Relaxed structures from a DFT study of K on Mo's site in MoS2 (P63/mmc)

They can include metastable forms and reference structures, such as a clean host or a free molecule. Learned potentials proposed many of the starting structures, and made any amorphous part.

A periodic cell (KMo37S76, atomic moments summing to 0.9 μB), relaxed in r2SCAN+rVV10 with forces of up to 0.13 eV/Å left:
114
Lattice="-11.1062 -8.2442 0 1.5866 -13.7404 0 -3.1732 -5.4962 12.4361" pbc="T T T"
S -9.534 -17.778 1.381
S -0.424 -13.08 1.387
S -9.067 -7.603 1.381
S -6.439 -18.373 1.607
S -1.717 -15.681 1.583
S -4.824 -15.629 1.595
S -7.92 -15.414 1.597
S -3.314 -12.892 1.583
S -9.536 -12.755 1.598
S -6.349 -12.826 1.61
S -7.806 -10.179 1.585
S -4.699 -10.107 1.593
S -1.533 -10.098 1.579
S -11.109 -10.03 1.575
S -6.196 -7.393 1.587
S -3.133 -7.333 1.605
S -0.034 -7.15 1.583
S -4.805 -4.623 1.6
S -1.618 -4.544 1.599
K -9.495 -20.131 2.618
Mo -6.222 -20.283 3.121
Mo -7.982 -17.233 3.123
Mo -0.143 -14.721 3.091
Mo -1.703 -12.009 3.096
Mo -11.132 -11.857 3.146
Mo -9.384 -9.234 3.087
Mo -3.123 -9.182 3.147
Mo 0.008 -8.99 3.09
Mo -4.818 -17.456 3.153
Mo -3.256 -14.715 3.153
Mo -9.533 -14.554 3.163
Mo -6.337 -14.63 3.179
Mo -7.919 -11.927 3.18
Mo -4.787 -11.919 3.175
Mo -6.262 -9.21 3.16
Mo -4.714 -6.438 3.17
Mo -1.597 -6.353 3.17
Mo -3.232 -3.706 3.167
S -7.758 -21.165 4.64
S -6.451 -18.384 4.644
S -9.526 -18.108 4.643
S -0.144 -12.914 4.609
S -1.497 -10.12 4.632
S -11.108 -9.982 4.633
S -3.226 -18.349 4.726
S -4.804 -15.64 4.731
S -1.655 -15.621 4.705
S -11.118 -15.483 4.715
S -7.943 -15.478 4.723
S -3.232 -12.874 4.711
S -9.56 -12.752 4.734
S -7.872 -10.105 4.719
S -4.687 -10.091 4.731
S -6.259 -7.379 4.722
S -3.133 -7.353 4.723
S -1.601 -4.529 4.728
S -6.345 -12.822 4.752
S -11.11 -22.902 7.791
S -9.518 -20.151 7.779
S -6.343 -20.151 7.787
S -11.107 -17.4 7.788
S -7.93 -17.4 7.787
S -4.755 -17.407 7.798
S -1.586 -17.404 7.812
S -9.518 -14.654 7.793
S -6.345 -14.655 7.793
S -3.167 -14.657 7.797
S -12.692 -14.649 7.798
S -11.11 -11.909 7.796
S -7.932 -11.908 7.793
S -4.758 -11.906 7.793
S -1.587 -11.908 7.786
S -9.518 -9.159 7.786
S -6.345 -9.158 7.792
S -3.17 -9.158 7.791
S -4.758 -6.406 7.797
Mo -9.517 -23.813 9.342
Mo -11.104 -21.065 9.339
Mo -7.932 -21.067 9.339
Mo -12.691 -18.319 9.344
Mo -9.518 -18.318 9.339
Mo -6.347 -18.319 9.345
Mo -11.105 -15.57 9.348
Mo -7.932 -15.569 9.347
Mo -4.76 -15.569 9.346
Mo -9.518 -12.822 9.348
Mo -6.345 -12.821 9.348
Mo -3.172 -12.82 9.347
Mo -7.933 -10.074 9.346
Mo -4.759 -10.073 9.346
Mo -6.347 -7.327 9.347
Mo -3.172 -7.328 9.347
Mo -3.174 -18.32 9.362
Mo -1.584 -15.568 9.361
Mo -12.69 -12.823 9.362
S -11.094 -22.89 10.9
S -7.932 -22.897 10.9
S -12.688 -20.151 10.9
S -6.349 -20.152 10.9
S -9.517 -20.149 10.894
S -11.103 -17.407 10.898
S -7.936 -17.404 10.899
S -4.769 -17.399 10.904
S -1.585 -17.402 10.925
S -12.691 -14.666 10.905
S -9.518 -14.655 10.904
S -6.345 -14.654 10.904
S -3.18 -14.648 10.903
S -11.096 -11.899 10.904
S -7.93 -11.906 10.903
S -4.759 -11.904 10.902
S -6.347 -9.16 10.902
S -3.171 -9.161 10.903
S -4.76 -6.421 10.905

A periodic cell (KMo17S36, charge +1), relaxed in HSE06:
54
Lattice="9.5196 0 0 4.7598 8.2442 0 0 0 12.4361" pbc="T T T"
S 2.062 0.605 1.408
S 7.455 0.621 1.395
S 9.504 4.252 1.413
S 4.763 0.883 1.643
S 4.748 6.414 1.647
S 7.99 6.435 1.637
S 11.065 6.425 1.643
S 3.12 3.628 1.667
S 6.369 3.632 1.664
K 9.525 1.854 2.378
Mo 6.43 7.29 3.142
Mo 3.229 1.755 3.205
Mo 6.282 1.76 3.199
Mo 4.747 4.561 3.179
Mo 7.95 4.678 3.168
Mo 11.073 4.673 3.204
Mo 9.522 7.335 3.216
Mo 12.608 7.296 3.161
S 1.633 0.875 4.619
S 7.928 0.911 4.603
S 9.51 3.755 4.639
S 3.144 3.647 4.704
S 6.373 3.652 4.689
S 4.76 6.429 4.675
S 4.769 0.912 4.77
S 7.919 6.423 4.761
S 11.121 6.44 4.762
S 4.76 4.579 7.748
S 3.17 1.825 7.759
S 6.351 1.824 7.757
S 9.521 1.832 7.771
S 7.944 4.577 7.754
S 11.097 4.577 7.755
S 6.349 7.336 7.757
S 9.518 7.328 7.761
S 12.692 7.335 7.756
Mo 1.591 0.919 9.299
Mo 4.765 0.92 9.288
Mo 7.939 0.919 9.298
Mo 3.179 3.668 9.278
Mo 6.352 3.668 9.277
Mo 9.525 3.669 9.297
Mo 4.764 6.416 9.28
Mo 7.936 6.414 9.285
Mo 11.112 6.415 9.285
S 3.18 1.839 10.821
S 6.343 1.839 10.819
S 9.52 1.832 10.839
S 4.761 4.58 10.813
S 7.923 4.582 10.818
S 11.117 4.583 10.818
S 6.344 7.318 10.82
S 9.52 7.325 10.822
S 12.696 7.319 10.819

A periodic cell (KMo17S36, net moment 1 μB), relaxed in HSE06:
54
Lattice="9.5196 0 0 4.7598 8.2442 0 0 0 12.4361" pbc="T T T"
S 2.031 0.621 1.4
S 7.522 0.67 1.395
S 9.489 4.212 1.403
S 4.763 0.883 1.614
S 6.354 3.644 1.626
S 4.748 6.402 1.62
S 7.983 6.448 1.597
S 11.076 6.434 1.612
S 3.092 3.615 1.65
K 9.557 1.863 2.507
Mo 6.29 1.764 3.149
Mo 4.731 4.549 3.148
Mo 7.93 4.689 3.117
Mo 6.424 7.266 3.109
Mo 12.618 7.297 3.135
Mo 3.234 1.732 3.184
Mo 11.057 4.685 3.179
Mo 9.525 7.333 3.183
S 1.685 0.844 4.631
S 7.906 0.897 4.596
S 6.37 3.655 4.647
S 9.507 3.812 4.644
S 4.763 6.418 4.645
S 4.79 0.905 4.737
S 3.124 3.637 4.676
S 7.928 6.419 4.73
S 11.119 6.447 4.734
S 3.17 1.826 7.774
S 6.351 1.827 7.774
S 9.521 1.832 7.785
S 4.759 4.579 7.767
S 7.939 4.578 7.774
S 11.1 4.578 7.772
S 6.347 7.334 7.776
S 9.52 7.328 7.775
S 12.692 7.334 7.774
Mo 1.591 0.919 9.318
Mo 4.765 0.92 9.307
Mo 7.938 0.919 9.316
Mo 3.178 3.667 9.3
Mo 6.349 3.667 9.301
Mo 9.524 3.669 9.316
Mo 4.763 6.414 9.302
Mo 7.936 6.415 9.306
Mo 11.111 6.415 9.306
S 3.18 1.837 10.84
S 6.342 1.836 10.841
S 4.76 4.578 10.837
S 7.923 4.582 10.839
S 11.116 4.582 10.839
S 6.343 7.318 10.84
S 9.52 7.327 10.841
S 12.695 7.32 10.84
S 9.52 1.833 10.857

A periodic cell (KMo17S36, charge -1), relaxed in HSE06 with forces of up to 0.14 eV/Å left:
54
Lattice="9.5196 0 0 4.7598 8.2442 0 0 0 12.4361" pbc="T T T"
S 1.978 0.644 1.411
S 7.622 0.733 1.427
S 9.486 4.152 1.412
S 4.771 0.881 1.572
S 3.053 3.594 1.645
S 6.335 3.652 1.599
S 4.744 6.393 1.597
S 7.981 6.444 1.563
S 11.083 6.444 1.574
K 9.597 1.883 2.714
Mo 6.287 1.777 3.112
Mo 4.715 4.545 3.121
Mo 7.899 4.695 3.087
Mo 6.42 7.236 3.084
Mo 9.532 7.337 3.149
Mo 12.628 7.297 3.108
Mo 3.255 1.699 3.161
Mo 11.036 4.717 3.159
S 7.862 0.873 4.604
S 3.097 3.621 4.641
S 6.354 3.657 4.616
S 4.758 6.41 4.617
S 1.766 0.799 4.661
S 4.81 0.896 4.717
S 9.511 3.891 4.671
S 7.938 6.417 4.701
S 11.119 6.465 4.711
S 3.171 1.827 7.781
S 6.35 1.829 7.782
S 9.52 1.832 7.788
S 4.758 4.579 7.776
S 7.934 4.578 7.783
S 11.102 4.579 7.78
S 6.346 7.33 7.784
S 9.52 7.328 7.783
S 12.692 7.332 7.781
Mo 1.591 0.918 9.323
Mo 4.764 0.92 9.316
Mo 7.937 0.919 9.323
Mo 3.176 3.666 9.311
Mo 6.348 3.666 9.313
Mo 9.523 3.669 9.322
Mo 4.762 6.413 9.312
Mo 7.935 6.414 9.316
Mo 11.111 6.415 9.315
S 3.178 1.835 10.85
S 4.757 4.577 10.849
S 7.925 4.581 10.849
S 11.113 4.581 10.849
S 6.344 1.833 10.852
S 9.52 1.833 10.861
S 6.343 7.32 10.851
S 9.52 7.327 10.851
S 12.694 7.323 10.851

A periodic cell (KMo17S36, charge -2, net moment 1 μB), relaxed in HSE06:
54
Lattice="9.5196 0 0 4.7598 8.2442 0 0 0 12.4361" pbc="T T T"
S 1.843 0.749 1.462
S 7.693 0.777 1.467
S 4.762 0.889 1.535
S 9.51 3.994 1.455
S 7.957 6.432 1.536
S 11.09 6.433 1.542
S 3.131 3.638 1.595
S 6.371 3.642 1.595
S 4.756 6.421 1.589
Mo 3.241 1.746 3.099
Mo 6.272 1.761 3.098
K 9.53 1.856 3.066
Mo 4.751 4.564 3.098
Mo 7.938 4.693 3.098
Mo 11.074 4.68 3.099
Mo 6.425 7.274 3.095
Mo 9.517 7.329 3.1
Mo 12.617 7.288 3.097
S 3.133 3.638 4.602
S 6.37 3.642 4.601
S 4.758 6.422 4.605
S 1.826 0.76 4.717
S 7.714 0.788 4.71
S 4.763 0.89 4.665
S 9.511 3.97 4.73
S 7.953 6.431 4.662
S 11.093 6.432 4.657
S 3.175 1.832 7.776
S 6.347 1.831 7.776
S 9.521 1.832 7.774
S 4.76 4.58 7.773
S 7.932 4.58 7.776
S 11.108 4.58 7.775
S 6.346 7.327 7.777
S 9.52 7.329 7.776
S 12.694 7.329 7.775
Mo 1.592 0.918 9.313
Mo 4.764 0.92 9.312
Mo 7.938 0.919 9.312
Mo 3.178 3.667 9.311
Mo 6.35 3.666 9.311
Mo 9.524 3.669 9.311
Mo 4.763 6.414 9.311
Mo 7.935 6.414 9.311
Mo 11.112 6.415 9.311
S 3.175 1.832 10.849
S 6.348 1.831 10.849
S 9.521 1.833 10.85
S 4.761 4.579 10.849
S 7.932 4.58 10.846
S 11.109 4.581 10.846
S 6.346 7.326 10.848
S 9.521 7.327 10.847
S 12.694 7.327 10.847

A periodic cell (KMo17S36, charge -3), relaxed in HSE06 with forces of up to 0.12 eV/Å left:
54
Lattice="9.5196 0 0 4.7598 8.2442 0 0 0 12.4361" pbc="T T T"
S 1.824 0.775 1.487
S 7.68 0.771 1.476
S 9.516 3.941 1.495
S 7.964 6.429 1.544
S 11.086 6.413 1.55
S 4.75 0.906 1.554
S 3.17 3.664 1.596
S 6.375 3.652 1.6
S 4.761 6.449 1.601
Mo 3.23 1.794 3.104
Mo 6.269 1.783 3.105
K 9.5 1.815 3.104
Mo 4.771 4.59 3.105
Mo 7.95 4.687 3.106
Mo 11.098 4.655 3.106
Mo 6.447 7.287 3.103
Mo 9.515 7.324 3.105
Mo 12.605 7.283 3.104
S 3.17 3.664 4.613
S 6.374 3.65 4.61
S 4.762 6.45 4.609
S 1.825 0.774 4.719
S 7.681 0.77 4.733
S 4.75 0.905 4.656
S 9.516 3.939 4.718
S 7.962 6.431 4.666
S 11.088 6.412 4.659
S 3.175 1.834 7.786
S 6.347 1.833 7.786
S 9.521 1.833 7.786
S 4.761 4.583 7.785
S 7.934 4.582 7.785
S 11.107 4.582 7.785
S 6.348 7.329 7.787
S 9.521 7.331 7.786
S 12.693 7.33 7.785
Mo 1.593 0.919 9.325
Mo 4.764 0.923 9.325
Mo 7.936 0.92 9.325
Mo 3.177 3.668 9.324
Mo 6.351 3.667 9.324
Mo 9.524 3.671 9.324
Mo 4.764 6.417 9.324
Mo 7.935 6.415 9.325
Mo 11.113 6.415 9.324
S 3.175 1.833 10.865
S 6.348 1.832 10.864
S 9.521 1.833 10.863
S 4.762 4.581 10.864
S 7.933 4.582 10.862
S 11.109 4.581 10.863
S 6.348 7.329 10.864
S 9.522 7.329 10.863
S 12.693 7.329 10.863

A periodic cell (KMo17S36, charge -1, net moment 2 μB), relaxed in HSE06:
54
Lattice="9.5196 0 0 4.7598 8.2442 0 0 0 12.4361" pbc="T T T"
S 1.943 0.699 1.424
S 7.57 0.704 1.409
S 9.511 4.082 1.432
S 4.758 0.886 1.587
S 6.37 3.642 1.614
S 3.153 3.651 1.61
S 4.754 6.442 1.614
S 7.969 6.433 1.572
S 11.077 6.426 1.582
K 9.512 1.824 2.768
Mo 3.231 1.767 3.125
Mo 6.277 1.764 3.125
Mo 4.758 4.577 3.122
Mo 7.951 4.679 3.115
Mo 11.081 4.663 3.123
Mo 6.441 7.291 3.113
Mo 9.515 7.324 3.144
Mo 12.599 7.295 3.121
S 6.372 3.649 4.629
S 3.156 3.653 4.633
S 4.761 6.441 4.627
S 1.735 0.818 4.66
S 7.791 0.831 4.663
S 4.757 0.904 4.69
S 9.512 3.844 4.659
S 7.944 6.419 4.698
S 11.096 6.416 4.693
S 3.172 1.83 7.778
S 6.35 1.829 7.777
S 9.522 1.832 7.784
S 4.761 4.58 7.772
S 7.937 4.579 7.777
S 11.105 4.579 7.777
S 6.348 7.332 7.778
S 9.521 7.329 7.778
S 12.693 7.332 7.777
Mo 1.592 0.919 9.319
Mo 4.765 0.921 9.312
Mo 7.938 0.919 9.317
Mo 3.179 3.668 9.309
Mo 6.35 3.667 9.308
Mo 9.524 3.669 9.317
Mo 4.764 6.415 9.308
Mo 7.936 6.415 9.311
Mo 11.112 6.415 9.311
S 3.179 1.836 10.848
S 6.345 1.835 10.847
S 4.762 4.58 10.845
S 7.928 4.582 10.845
S 11.113 4.582 10.846
S 6.346 7.322 10.846
S 9.521 7.327 10.847
S 12.695 7.323 10.846
S 9.52 1.833 10.856

A periodic cell (KMo17S36, charge -2, net moment 3 μB), relaxed in HSE06 with forces of up to 0.12 eV/Å left:
54
Lattice="9.5196 0 0 4.7598 8.2442 0 0 0 12.4361" pbc="T T T"
S 1.832 0.773 1.46
S 7.697 0.781 1.455
S 4.764 0.894 1.547
S 9.517 3.954 1.462
S 11.088 6.432 1.548
S 3.148 3.651 1.597
S 6.371 3.652 1.599
S 4.76 6.443 1.602
S 7.955 6.429 1.551
Mo 3.24 1.768 3.105
Mo 6.274 1.771 3.104
K 9.518 1.832 3.104
Mo 4.755 4.577 3.105
Mo 7.949 4.671 3.105
Mo 11.084 4.671 3.105
Mo 6.433 7.297 3.106
Mo 9.52 7.33 3.105
Mo 12.603 7.297 3.106
S 3.148 3.651 4.613
S 6.371 3.651 4.609
S 4.76 6.442 4.609
S 1.832 0.772 4.75
S 4.766 0.893 4.663
S 9.518 3.953 4.748
S 7.956 6.427 4.66
S 11.088 6.43 4.663
S 7.698 0.78 4.755
S 3.175 1.833 7.789
S 6.347 1.833 7.788
S 9.521 1.833 7.787
S 4.761 4.582 7.786
S 7.932 4.581 7.788
S 11.108 4.582 7.788
S 6.346 7.329 7.789
S 9.519 7.329 7.789
S 12.694 7.33 7.787
Mo 1.592 0.92 9.325
Mo 4.764 0.921 9.325
Mo 7.938 0.92 9.324
Mo 3.179 3.668 9.324
Mo 6.349 3.668 9.324
Mo 9.524 3.669 9.324
Mo 4.763 6.415 9.324
Mo 7.935 6.415 9.324
Mo 11.112 6.416 9.323
S 3.175 1.833 10.861
S 6.348 1.833 10.862
S 9.521 1.834 10.862
S 4.761 4.581 10.862
S 7.932 4.58 10.859
S 11.109 4.582 10.859
S 6.346 7.328 10.86
S 9.52 7.327 10.859
S 12.694 7.329 10.86

A periodic cell (KMo17S36, charge +1), relaxed in DD-RSH-CAM:
54
Lattice="9.5196 0 0 4.7598 8.2442 0 0 0 12.4361" pbc="T T T"
S 2.064 0.605 1.407
S 7.454 0.621 1.394
S 9.504 4.255 1.414
S 4.764 0.884 1.644
S 4.748 6.411 1.646
S 7.99 6.435 1.639
S 11.065 6.426 1.644
S 3.122 3.628 1.666
S 6.367 3.632 1.664
K 9.525 1.855 2.376
Mo 6.425 7.289 3.141
Mo 3.228 1.757 3.207
Mo 6.283 1.763 3.2
Mo 4.746 4.559 3.18
Mo 7.947 4.676 3.167
Mo 11.075 4.672 3.205
Mo 9.522 7.335 3.217
Mo 12.613 7.295 3.162
S 1.632 0.874 4.619
S 7.93 0.911 4.604
S 9.509 3.755 4.639
S 3.144 3.647 4.706
S 6.372 3.653 4.691
S 4.76 6.426 4.677
S 4.769 0.913 4.771
S 7.917 6.423 4.761
S 11.123 6.441 4.762
S 4.76 4.579 7.749
S 3.17 1.824 7.759
S 6.351 1.823 7.758
S 9.521 1.832 7.771
S 7.944 4.577 7.754
S 11.097 4.576 7.755
S 6.349 7.336 7.758
S 9.518 7.327 7.762
S 12.692 7.335 7.757
Mo 1.591 0.919 9.299
Mo 4.766 0.92 9.288
Mo 7.94 0.919 9.297
Mo 3.179 3.669 9.278
Mo 6.352 3.668 9.276
Mo 9.525 3.67 9.297
Mo 4.765 6.416 9.279
Mo 7.937 6.414 9.284
Mo 11.112 6.415 9.284
S 3.18 1.839 10.82
S 6.343 1.839 10.819
S 9.52 1.832 10.838
S 4.761 4.58 10.812
S 7.923 4.582 10.817
S 11.116 4.583 10.817
S 6.344 7.318 10.819
S 9.52 7.324 10.82
S 12.695 7.319 10.817

A periodic cell (KMo17S36, net moment 1 μB), relaxed in DD-RSH-CAM:
54
Lattice="9.5196 0 0 4.7598 8.2442 0 0 0 12.4361" pbc="T T T"
S 2.033 0.62 1.399
S 7.52 0.669 1.394
S 9.49 4.215 1.402
S 4.763 0.884 1.616
S 3.094 3.616 1.649
S 6.353 3.644 1.625
S 4.748 6.402 1.62
S 7.983 6.448 1.598
S 11.076 6.434 1.614
K 9.557 1.863 2.502
Mo 4.731 4.549 3.149
Mo 7.929 4.686 3.117
Mo 6.422 7.266 3.109
Mo 12.621 7.297 3.136
Mo 3.232 1.735 3.185
Mo 6.291 1.768 3.15
Mo 11.059 4.682 3.18
Mo 9.524 7.333 3.184
S 1.683 0.844 4.632
S 7.907 0.898 4.599
S 6.369 3.656 4.65
S 9.506 3.81 4.645
S 4.763 6.417 4.647
S 4.79 0.906 4.737
S 3.126 3.638 4.678
S 7.927 6.418 4.73
S 11.12 6.447 4.734
S 3.169 1.826 7.774
S 6.351 1.826 7.774
S 9.521 1.832 7.785
S 4.759 4.579 7.767
S 7.939 4.577 7.774
S 11.1 4.578 7.772
S 6.347 7.334 7.776
S 9.52 7.328 7.776
S 12.692 7.333 7.774
Mo 1.591 0.919 9.318
Mo 4.765 0.92 9.306
Mo 7.938 0.919 9.316
Mo 3.178 3.667 9.3
Mo 6.349 3.667 9.3
Mo 9.524 3.669 9.316
Mo 4.763 6.414 9.301
Mo 7.936 6.415 9.306
Mo 11.111 6.415 9.305
S 3.18 1.837 10.84
S 6.342 1.836 10.84
S 4.759 4.578 10.836
S 7.923 4.582 10.838
S 11.115 4.582 10.838
S 6.343 7.318 10.839
S 9.52 7.326 10.84
S 12.695 7.32 10.839
S 9.52 1.833 10.856

A periodic cell (KMo17S36, charge -1), relaxed in DD-RSH-CAM with forces of up to 0.12 eV/Å left:
54
Lattice="9.5196 0 0 4.7598 8.2442 0 0 0 12.4361" pbc="T T T"
S 1.98 0.643 1.409
S 7.62 0.732 1.424
S 9.486 4.155 1.41
S 4.771 0.881 1.574
S 3.054 3.594 1.644
S 6.334 3.653 1.599
S 4.744 6.392 1.597
S 7.981 6.444 1.565
S 11.083 6.444 1.577
K 9.596 1.883 2.71
Mo 6.289 1.778 3.112
Mo 4.714 4.545 3.122
Mo 7.899 4.692 3.087
Mo 6.419 7.238 3.083
Mo 12.63 7.298 3.108
Mo 3.253 1.701 3.163
Mo 11.037 4.715 3.16
Mo 9.531 7.336 3.15
S 7.862 0.873 4.608
S 3.098 3.622 4.644
S 6.353 3.658 4.617
S 4.758 6.409 4.618
S 1.765 0.798 4.662
S 4.811 0.898 4.716
S 9.51 3.89 4.672
S 7.937 6.416 4.701
S 11.121 6.465 4.71
S 3.171 1.827 7.781
S 6.349 1.829 7.782
S 9.52 1.832 7.789
S 4.758 4.578 7.776
S 7.933 4.578 7.783
S 11.102 4.579 7.78
S 6.345 7.33 7.784
S 9.52 7.328 7.783
S 12.692 7.332 7.781
Mo 1.591 0.918 9.323
Mo 4.764 0.92 9.316
Mo 7.937 0.919 9.322
Mo 3.176 3.666 9.31
Mo 6.348 3.666 9.313
Mo 9.523 3.669 9.321
Mo 4.762 6.413 9.312
Mo 7.935 6.414 9.316
Mo 11.111 6.414 9.315
S 3.178 1.835 10.85
S 4.757 4.577 10.848
S 7.925 4.581 10.849
S 11.113 4.581 10.848
S 9.52 7.326 10.85
S 6.343 1.833 10.852
S 9.52 1.833 10.861
S 6.343 7.32 10.85
S 12.694 7.323 10.85

A periodic cell (KMo17S36, charge -2, net moment 1 μB), relaxed in DD-RSH-CAM:
54
Lattice="9.5196 0 0 4.7598 8.2442 0 0 0 12.4361" pbc="T T T"
S 1.845 0.748 1.46
S 7.693 0.778 1.465
S 4.762 0.889 1.536
S 9.51 3.995 1.454
S 7.957 6.432 1.537
S 11.09 6.433 1.543
S 3.131 3.637 1.596
S 6.37 3.642 1.595
S 4.756 6.421 1.589
Mo 3.24 1.745 3.1
Mo 6.273 1.762 3.098
K 9.531 1.856 3.066
Mo 4.751 4.564 3.098
Mo 7.938 4.693 3.099
Mo 11.073 4.679 3.1
Mo 6.424 7.274 3.094
Mo 9.517 7.329 3.101
Mo 12.619 7.29 3.097
S 3.133 3.638 4.602
S 6.37 3.642 4.601
S 4.758 6.422 4.606
S 1.827 0.759 4.719
S 7.714 0.788 4.713
S 4.764 0.89 4.664
S 9.51 3.972 4.732
S 7.953 6.432 4.662
S 11.094 6.432 4.657
S 3.175 1.832 7.776
S 6.347 1.831 7.776
S 9.521 1.832 7.775
S 4.76 4.58 7.773
S 7.932 4.58 7.775
S 11.108 4.58 7.775
S 6.346 7.327 7.777
S 9.52 7.329 7.776
S 12.693 7.329 7.775
Mo 1.592 0.918 9.313
Mo 4.764 0.92 9.312
Mo 7.938 0.919 9.312
Mo 3.178 3.667 9.311
Mo 6.35 3.666 9.311
Mo 9.524 3.669 9.311
Mo 4.763 6.414 9.311
Mo 7.935 6.414 9.311
Mo 11.112 6.415 9.311
S 3.175 1.831 10.848
S 6.348 1.831 10.849
S 9.521 1.833 10.849
S 4.761 4.579 10.849
S 7.932 4.579 10.845
S 11.109 4.58 10.846
S 6.346 7.326 10.847
S 9.521 7.327 10.847
S 12.694 7.327 10.847

A periodic cell (KMo17S36, charge -3), relaxed in DD-RSH-CAM with forces of up to 0.12 eV/Å left:
54
Lattice="9.5196 0 0 4.7598 8.2442 0 0 0 12.4361" pbc="T T T"
S 1.824 0.774 1.484
S 7.68 0.771 1.473
S 9.515 3.943 1.493
S 7.963 6.429 1.544
S 4.75 0.907 1.555
S 3.17 3.664 1.597
S 6.375 3.652 1.599
S 4.76 6.449 1.601
S 11.087 6.413 1.551
Mo 3.228 1.793 3.104
Mo 6.271 1.784 3.105
K 9.5 1.815 3.104
Mo 4.771 4.59 3.105
Mo 7.95 4.686 3.106
Mo 11.097 4.654 3.106
Mo 6.447 7.287 3.103
Mo 9.515 7.324 3.105
Mo 12.607 7.284 3.104
S 3.17 3.664 4.613
S 6.374 3.651 4.61
S 4.763 6.45 4.609
S 1.826 0.773 4.721
S 7.681 0.769 4.736
S 4.75 0.905 4.655
S 9.515 3.941 4.72
S 7.962 6.431 4.665
S 11.089 6.412 4.658
S 3.175 1.834 7.786
S 6.347 1.833 7.786
S 9.521 1.833 7.786
S 4.761 4.583 7.785
S 7.934 4.582 7.785
S 11.107 4.582 7.784
S 6.348 7.329 7.787
S 9.52 7.33 7.786
S 12.692 7.33 7.785
Mo 1.593 0.919 9.325
Mo 4.764 0.923 9.325
Mo 7.936 0.92 9.325
Mo 3.177 3.668 9.324
Mo 6.351 3.667 9.324
Mo 9.524 3.671 9.324
Mo 4.764 6.417 9.325
Mo 7.935 6.415 9.325
Mo 11.113 6.414 9.325
S 3.175 1.832 10.865
S 6.347 1.831 10.864
S 9.521 1.833 10.862
S 4.762 4.581 10.864
S 7.933 4.581 10.862
S 11.109 4.581 10.863
S 6.348 7.329 10.864
S 9.522 7.328 10.863
S 12.693 7.329 10.863

A periodic cell (KMo17S36, charge -1, net moment 2 μB), relaxed in DD-RSH-CAM:
54
Lattice="9.5196 0 0 4.7598 8.2442 0 0 0 12.4361" pbc="T T T"
S 1.945 0.697 1.422
S 7.568 0.703 1.406
S 9.511 4.084 1.43
S 4.758 0.887 1.589
S 6.369 3.642 1.613
S 3.154 3.651 1.61
S 4.753 6.441 1.613
S 7.968 6.433 1.573
S 11.078 6.426 1.584
K 9.512 1.823 2.764
Mo 3.228 1.769 3.125
Mo 6.279 1.766 3.126
Mo 4.758 4.577 3.122
Mo 7.95 4.677 3.115
Mo 11.081 4.661 3.124
Mo 6.439 7.291 3.113
Mo 9.515 7.324 3.144
Mo 12.601 7.296 3.122
S 6.372 3.649 4.631
S 3.157 3.654 4.635
S 4.761 6.441 4.628
S 1.734 0.818 4.661
S 7.792 0.832 4.665
S 4.758 0.905 4.689
S 9.511 3.843 4.661
S 7.943 6.419 4.698
S 11.097 6.416 4.692
S 3.172 1.83 7.778
S 6.349 1.829 7.777
S 9.521 1.832 7.784
S 4.761 4.58 7.772
S 7.937 4.579 7.777
S 11.104 4.579 7.777
S 6.348 7.332 7.779
S 9.52 7.329 7.778
S 12.692 7.332 7.777
Mo 1.592 0.919 9.319
Mo 4.765 0.921 9.311
Mo 7.938 0.919 9.317
Mo 3.179 3.668 9.308
Mo 6.35 3.667 9.308
Mo 9.525 3.669 9.317
Mo 4.764 6.415 9.308
Mo 7.936 6.415 9.311
Mo 11.112 6.415 9.311
S 3.179 1.835 10.847
S 6.344 1.835 10.847
S 4.761 4.58 10.844
S 7.928 4.582 10.844
S 11.113 4.582 10.845
S 6.345 7.322 10.846
S 9.521 7.327 10.846
S 12.695 7.323 10.845
S 9.52 1.833 10.856

A periodic cell (KMo17S36, charge -2, net moment 3 μB), relaxed in DD-RSH-CAM with forces of up to 0.11 eV/Å left:
54
Lattice="9.5196 0 0 4.7598 8.2442 0 0 0 12.4361" pbc="T T T"
S 1.832 0.773 1.459
S 7.697 0.781 1.454
S 4.765 0.894 1.548
S 9.517 3.955 1.46
S 11.088 6.433 1.548
S 3.148 3.651 1.598
S 6.371 3.652 1.6
S 4.76 6.443 1.603
S 7.955 6.429 1.551
Mo 3.239 1.767 3.105
Mo 6.275 1.77 3.104
K 9.518 1.832 3.104
Mo 4.755 4.577 3.105
Mo 7.95 4.671 3.104
Mo 11.083 4.67 3.105
Mo 6.433 7.298 3.106
Mo 9.52 7.33 3.105
Mo 12.603 7.298 3.106
S 3.148 3.651 4.612
S 6.372 3.651 4.608
S 4.76 6.442 4.609
S 4.766 0.893 4.662
S 9.518 3.954 4.749
S 7.956 6.427 4.66
S 11.088 6.43 4.662
S 1.833 0.772 4.751
S 7.698 0.78 4.756
S 3.175 1.833 7.789
S 6.347 1.833 7.788
S 9.521 1.833 7.787
S 4.761 4.582 7.786
S 7.932 4.58 7.788
S 11.108 4.581 7.788
S 6.346 7.329 7.789
S 9.519 7.329 7.79
S 12.694 7.33 7.787
Mo 1.592 0.92 9.325
Mo 4.764 0.921 9.325
Mo 7.938 0.921 9.324
Mo 3.179 3.669 9.324
Mo 6.349 3.668 9.324
Mo 9.524 3.67 9.324
Mo 4.763 6.415 9.324
Mo 7.935 6.415 9.324
Mo 11.112 6.416 9.323
S 3.175 1.833 10.861
S 6.348 1.832 10.862
S 9.521 1.834 10.862
S 4.761 4.581 10.862
S 7.932 4.58 10.859
S 11.108 4.582 10.859
S 6.346 7.328 10.86
S 9.52 7.327 10.858
S 12.694 7.329 10.86
